Within DFT-PBE, YSc2N3 (Immm, orthorhombic) is found to have a bulk modulus B of 181 GPa.
Within GW (G₀W₀@PBE), cubic lead titanium oxide (Pm-3m, cubic) (under 2.5 GPa) is found to have a calculated band gap E_g of 2.83 eV.
Within PET-OMat-S (machine-learned potential), NiS (nickel monosulfide) (Fm-3m, cubic) is found to have a mean atomic volume of 13.2 Å³/atom. In the lab, NiS (R3m) shows a volume of 14.02 Å³/atom (diffraction).
Within DFT-r2SCAN, Ti3TaO8 (P2/m, monoclinic) (remark: doubtful) is found to have a DOS within ~0.4 eV of E_F of 0.314 states/eV per atom and an electron spin polarization in an energy window around E_F of 63.42 %.
Within PBE+D3(BJ), Sn2CS2 (I4/mmm, tetragonal) is found to have an E_form of 0.37 eV per atom.
MgCoO2 (R-3m, rhombohedral) was studied in DFT-PBEsol, where its lowest Γ-point phonon frequency excluding acoustic modes (imaginary reported as negative) equals 222.8 cm^-1.
Within CHGNet 0.3.0 (machine-learned potential), cubic barium titanium oxide (+1.6% biaxial strain parallel to (110)) is found to have a mean atomic volume of 13.4 Å³/atom. Measurements on unstrained BaTiO3 (Pm-3m) find a volume of 12.86 Å³/atom (diffraction).
Sr2TiSnO6 (P4/mmm) was studied in DFT-r2SCAN, where its calculated minimum vertical band gap equals 3.489 eV.